DFT results

Al2B4N5P (#8), at 0.5 GPa / r²SCAN+rVV10 / a-axis lattice constant: 14.53 Å / b-axis lattice constant: 2.574 Å / cell parameter along the c axis: 8.250 Å / theoretical density: 2.322 g cm⁻³ / average nearest-neighbor distance: 1.544 Å / shortest Al–neighbor distance in the first coordination shell: 1.741 Å
CsCl-type ScRu / PBEsol / a-axis lattice constant: 3.169 Å / theoretical density: 7.617 g cm⁻³ / average nearest-neighbor distance: 2.745 Å [expt.: a = 3.203 Å (experimental lattice constant quoted from earlier work), density = 7.4 g/cm³ (B2)]
CdCl2-type NiCl2 / rev-vdW-DF2 / a-axis lattice constant: 3.449 Å / cell parameter along the c axis: 16.96 Å / theoretical density: 3.694 g cm⁻³ / average nearest-neighbor distance: 2.384 Å [expt.: a = 3.465, c = 17.304 Å (single crystal, single-crystal X-ray diffraction), density = 3.51 g/cm³ (hexagonal)]
Ti2WSi2Ge4 (#5), +0.8% uniaxial strain along [010] / r2SCAN / a-axis lattice constant: 4.819 Å / b-axis lattice constant: 8.441 Å / cell parameter along the c axis: 6.618 Å / theoretical density: 7.726 g cm⁻³ / average nearest-neighbor distance: 2.594 Å / shortest W–neighbor distance in the first coordination shell: 2.602 Å
In4Ga4SSe7 (#6), +1.2% uniaxial strain along [010] / r²SCAN+D3(BJ) / a-axis lattice constant: 6.655 Å / b-axis lattice constant: 3.906 Å / cell parameter along the c axis: 16.47 Å / theoretical density: 5.131 g cm⁻³ / average nearest-neighbor distance: 2.532 Å / shortest In–neighbor distance in the first coordination shell: 2.606 Å
Lu8O8STe3 (#123) / PBEsol / a-axis lattice constant: 3.766 Å / cell parameter along the c axis: 23.76 Å / theoretical density: 9.573 g cm⁻³ / average nearest-neighbor distance: 2.381 Å
MgEuGa (#62) / PBE+U / a-axis lattice constant: 7.906 Å / b-axis lattice constant: 4.743 Å / cell parameter along the c axis: 8.523 Å
TaPtS4 (#10) / PBE+D3(BJ) / a-axis lattice constant: 5.480 Å / b-axis lattice constant: 3.498 Å / cell parameter along the c axis: 5.977 Å / theoretical density: 7.309 g cm⁻³ / average nearest-neighbor distance: 2.428 Å / β angle of the conventional unit cell: 90.50 degrees
B2AsSb (R3m), -1% uniaxial strain along [0001] / PBEsol / a-axis lattice constant: 3.542 Å / cell parameter along the c axis: 17.19 Å / theoretical density: 5.825 g cm⁻³ / average nearest-neighbor distance: 2.106 Å / shortest Sb–neighbor distance in the first coordination shell: 2.193 Å / maximum first-shell Sb–neighbour separation r_max: 2.248 Å
Al2TeO6 (P42/mnm) / PBE / a-axis lattice constant: 4.510 Å / cell parameter along the c axis: 8.831 Å / theoretical density: 5.131 g cm⁻³ / average nearest-neighbor distance: 1.917 Å
Ag5NI2 (#166) / PBEsol / a-axis lattice constant: 4.157 Å / cell parameter along the c axis: 34.47 Å / theoretical density: 7.793 g cm⁻³ / average nearest-neighbor distance: 2.560 Å
MnFe2Pd2Ni7 (#25) / PBE / a-axis lattice constant: 3.624 Å / b-axis lattice constant: 3.653 Å / cell parameter along the c axis: 10.93 Å / theoretical density: 9.068 g cm⁻³ / average nearest-neighbor distance: 2.534 Å / shortest Fe–neighbor distance in the first coordination shell: 2.471 Å
CoAg (#187), -2% biaxial strain in the (11-20) plane / PBEsol / a-axis lattice constant: 2.638 Å / cell parameter along the c axis: 4.385 Å / theoretical density: 10.27 g cm⁻³ / average nearest-neighbor distance: 2.638 Å / shortest Co–neighbor distance in the first coordination shell: 2.638 Å / maximum first-shell Co–neighbour separation r_max: 2.719 Å
Al5In3P2As2Sb4 (#8) / PBEsol / a-axis lattice constant: 13.99 Å / b-axis lattice constant: 8.414 Å / cell parameter along the c axis: 10.13 Å / theoretical density: 4.530 g cm⁻³ / average nearest-neighbor distance: 2.518 Å / β angle of the conventional unit cell: 133.6 degrees
Pb2ZrTiO6 (P4/mmm) / PBEsol / a-axis lattice constant: 4.048 Å / cell parameter along the c axis: 8.020 Å / theoretical density: 8.205 g cm⁻³ / average nearest-neighbor distance: 2.140 Å
Hf2Zr3Ti3Si8 (#25) / r2SCAN / a-axis lattice constant: 3.745 Å / b-axis lattice constant: 7.527 Å / cell parameter along the c axis: 9.545 Å / theoretical density: 6.165 g cm⁻³ / average nearest-neighbor distance: 2.643 Å / shortest Hf–neighbor distance in the first coordination shell: 2.666 Å